Simulation summary

NbMn4Mg (space group F-43m) was studied in GGA-PBEsol, where its volume equals 12.6 Å³/atom.

Mg3N2 (space group R-3c) (-0.5% uniaxial strain along [0001]) was studied in GGA-PBEsol, where its computed band gap equals 1.24 eV. As measured, unstrained Mg3N2 (Ia-3) has a band gap of 2.8 eV.

Na2PbCdCl6 (space group R3) (+1.5% axial strain along [1-100] at fixed cross-section) was studied in HSE12, where its computed band gap equals 4.88 eV.

Within r2SCANh, CdZn3S3Te (space group Cm) is found to have a computed band gap of 1.30 eV.

Mo4S5Se3 (space group Pm) was studied in optB88-vdW (remark: doubtful: it includes the strain energy of another functional's geometry), where its formation energy equals -0.84 eV/atom.

Within HSE, W3MoSe8 (space group P-6m2) (-1.2% (0001) biaxial strain) is found to have a computed smallest direct gap of 1.786 eV.

Sr4SeSBr4 (space group C2/m) was studied in optB88-vdW, where its bulk modulus equals 24 GPa.

Within HSE06+D3, Ca2In2S5 (space group P-3m1) (-0.8% (0001) biaxial strain) is found to have a lattice constant a of 3.983 Å, a lattice constant c of 16.36 Å, a density of 3.471 g/cm³, a mean distance to the nearest neighbour of 2.538 Å, a shortest distance from In to its first shell of neighbours of 2.358 Å and a longest distance from In to its first shell of neighbours of 2.529 Å.

Within r²SCAN, ScGaO3 (space group R-3) (remark: without LO-TO splitting) is found to have a highest zone-center phonon frequency of 678 cm-1.

SrCoSi6 (space group P4/mmm) was studied in PBEsol+SOC, where its density of states within about 0.2 eV of the Fermi level equals 0.276 states/eV per atom.

Within r2SCAN+rVV10, MoWS6 (space group P4cc) (remark: doubtful: it includes the strain energy of another functional's geometry) is found to have an energy of mixing from WS3 and MoS3 in the P4/ncc structure of -0.421 meV/atom.

Y3Ru2Ni (space group P4/mmm) (+2% biaxial strain in the (110) plane) was studied in r²SCAN (remark: without LO-TO splitting), where its highest zone-center phonon frequency equals 210 cm-1.

Within HSE, Fe3Rh4Ge (space group P4/mmm) (at 8 GPa) is found to have a computed band gap of 0.00 eV.

Within GGA-PBEsol, VGeSb (space group I4mm) (in the unit cell of VGeAs) is found to have a density of states within about 0.2 eV of the Fermi level of 0.419 states/eV per atom and a mean Fermi velocity of 3.452 10⁵ m/s.

In2AlGaP2Sb2 (space group Cm) (-1.6% biaxial strain in the (010) plane) was studied in r²SCAN (remark: without LO-TO splitting), where its highest zone-center phonon frequency equals 368 cm-1.

Sc2SnGeO7 (space group Cm) was studied in AM05 (remark: doubtful: it includes the strain energy of another functional's geometry), where its formation energy equals -2.46 eV/atom.